Calculated properties

A 2D slab of LaTbTe₆ (+1.6% biaxial strain in its plane) was studied in DFT (PBEsol), where its electronic DOS in a window of about ±0.2 eV centered on the Fermi energy equals 0.994 states/eV per atom, its spin polarisation near the Fermi level equals -70.11 %, its largest atomic spin magnetic moment equals 5.874 μ_B, its E_strain equals 6.971 meV atom⁻¹ and its avg. in-plane σ_2D (tension > 0) equals 2.804 N/m.
Within r2SCAN meta-GGA, a 2D slab of WSTe (-1% biaxial strain in its plane) (remark: doubtful) is found to have an ionisation energy of 4.5 eV.
Within DFT-LDA, a 2D slab of ordered GaSe₀.₅S₀.₅ (remark: doubtful) is found to have an ionisation energy of 6.1 eV.
ordered Sr₀.₅Ca₀.₅Hg₂Bi₂ in P2/m, no. 10 was studied in DFT (PBEsol), where its average volume per atom equals 28 A^3/atom.
CdPb₃S₄ in Pmmm, no. 47 (+2% biaxial strain in the (001) plane) was studied in DFT (PBE), where its E_strain equals 5.847 meV atom⁻¹ and its half-trace of the in-plane stress tensor (compression negative) equals 1.894 GPa.
ordered CdS₀.₇₅Se₀.₂₅ in P3m1, no. 156 (at 3 GPa) was studied in DFT (PBEsol), where its cell length a equals 4.109 Å, its c lattice constant equals 13.42 Å, its ρ_calc equals 5.287 g/cm^3, its average nearest-neighbor distance ⟨d_NN⟩ equals 2.503 Å and its mean bond length between the Cd site and its 4 nearest neighbours equals 2.517 Å.
Within DFT (PBE), NbTiN₂ in P-6m2, no. 187 (remark: doubtful: it includes the strain energy of another functional's geometry) is found to have a ΔE_f of -1.3 eV per atom.
PtTi₂Ba₄O₁₀ in Cmce, no. 64 (+3% uniaxial strain along [010]) was studied in r2SCAN meta-GGA (remark: doubtful), where its directional harmonic mean hole mass ⟨1/m_h*⟩⁻¹ equals 2.970 m_0.
Within DFT (PBEsol), ordered Ga₀.₅Al₀.₅P in Cm, no. 8 (remark: doubtful) is found to have a conduction-band effective mass of 0.30 m_0.
NbVN2 in Cm was studied in DFT (PBEsol), where its ΔE_f equals -1.3 eV per atom.
Within MACE-MPA-0 (machine-learned potential), SnTiO₄ in F-43m, no. 216 is found to have an average volume per atom of 27 A^3/atom.
Experimentally, SnSe (Pnma) has a bulk modulus of 31.1 GPa (alpha-SnSe, GeS type, orthorhombic Pnma, synchrotron powder XRD in DAC). Within rVV10, orthorhombic SnSe in Pnma, no. 62 is found to have a compression modulus of 29 GPa.
Ge₄Bi₃SbTe₁₀ in Pm, no. 6 was studied in r2SCAN meta-GGA, where its average volume per atom equals 33 A^3/atom.
BiPrSe₂Cl₂ in P4mm, no. 99 was studied in PBE+D3(BJ), where its cell length a equals 4.308 Å, its c lattice constant equals 7.844 Å, its ρ_calc equals 6.600 g/cm^3 and its average nearest-neighbor distance ⟨d_NN⟩ equals 2.824 Å.
Within r2SCAN meta-GGA, AlZr₃C₂ in P6₃/mmc, no. 194 (on the lattice of Ti3AlC2) is found to have an electronic DOS in a window of about ±0.4 eV centered on the Fermi energy of 0.355 states/eV per atom.
Within DFT (PBE), In₂Ba₂O₅ in Ima2, no. 46 (+1.5% uniaxial strain along [001], other dimensions held) is found to have an average nearest-neighbor distance ⟨d_NN⟩ of 2.248 Å, a shortest Ba–neighbor distance in the first coordination shell of 2.682 Å and a largest Ba–ligand distance in the first coordination shell of 2.923 Å.
SnFeBa₂O₆ in Pmmm, no. 47 was studied in DFT (PBE), where its electronic DOS in a window of about ±0.4 eV centered on the Fermi energy equals 0.104 states/eV per atom, its spin polarisation near the Fermi level equals -6.67 %, its largest atomic spin magnetic moment equals 3.370 μ_B and its relative energy E_rel (reference: P4/mmm structure) equals -2.34 meV atom⁻¹.
Within PBE+D3(BJ), CuBiSrO₃ in Cmcm, no. 63 is found to have a conduction-band effective mass of 0.79 m_0.
RuCo3GeSi3 in R3 was studied in r2SCAN meta-GGA, where its electronic DOS in a window of about ±0.2 eV centered on the Fermi energy equals 0.459 states/eV per atom, its spin polarisation near the Fermi level equals -38.73 % and its largest atomic spin magnetic moment equals 0.620 μ_B.
Ti₄TaC₅ in R-3m, no. 166 (+0.75% biaxial strain in the (0001) plane) was studied in PET-MAD-S 1.6 (machine-learned potential), where its average volume per atom equals 11 A^3/atom.
Within optB88-vdW, TiCd₃ in Fm-3m, no. 225 (at 8 GPa) (remark: doubtful) is found to have an electronic DOS in a window of about ±0.2 eV centered on the Fermi energy of 0.707 states/eV per atom.
Zr₂ScNaO₆ in Fm-3m, no. 225 was studied in MACE-MPA-0 (machine-learned potential), where its aggregate compressional wave velocity V_P equals 7.878 km/s, its polycrystalline shear wave velocity equals 4.165 km/s and its θ_D^el equals 572.0 K.
Within DFT (PBE), Ga₂S₃ in R-3c, no. 167 (+3.6% biaxial strain in the (0001) plane, other dimensions held) is found to have an E_strain of 27.86 meV atom⁻¹ and a half-trace of the in-plane stress tensor (compression negative) of 6.282 GPa.
ordered Na₀.₅Li₀.₅BF₄ in Amm2, no. 38 (+0.5% biaxial strain in the (010) plane) was studied in DFT (PBEsol), where its conduction-band effective mass equals 0.67 m_0.